Computed values

crystal	symmetry	case	method	result	measured
WMoS2Se2	P-6m2	-	SCAN	calculated widest gap near the Fermi level 0.559 eV; calculated gap between filled and empty levels 0.559 eV	WMoS2Se2 (alloy, P63/mmc): optical gap 1.74 eV (nanostructure, UV-Vis absorbance)
ordered AlP0.2As0.8	R3m	Cd_Al defect (site 1 of 5), 1 in 15	r2SCAN	calculated widest gap near the Fermi level 1.433 eV; calculated gap between filled and empty levels 0.000 eV	-
Ge3Si3N8	P-6	-	PBE	calculated widest gap near the Fermi level 3.287 eV; calculated gap between filled and empty levels 3.287 eV	-
Na2LiRh3O6	C2/m	-	r²SCAN+D3(BJ)	calculated widest gap near the Fermi level 1.763 eV; calculated gap between filled and empty levels 1.763 eV	-
anatase hafnium oxide	-	Va_O[0] defect, 30-atom cell	HSE06@PBE	calculated widest gap near the Fermi level 3.783 eV; calculated gap between filled and empty levels 2.384 eV	undoped HfO2 (monoclinic, P21/c): band gap 5.8 eV
ScBi2SbTe6	-	Ga_Bi defect (site 2 of 2) in a sheet, 1 in 4	HSEsol	calculated widest gap near the Fermi level 1.215 eV; calculated gap between filled and empty levels 1.215 eV	-
CuAgGa2Se4	I-4	Pd substituting for Cu, 1 in 4	B3LYP	calculated widest gap near the Fermi level 1.281 eV; calculated gap between filled and empty levels 1.281 eV; net spin moment of the cell 1 μB; largest spin moment on one atom 0.579 μB	-
nevskite (BiSe)	P-3m1	-	PBE0	calculated widest gap near the Fermi level 0.698 eV; calculated gap between filled and empty levels 0.698 eV	-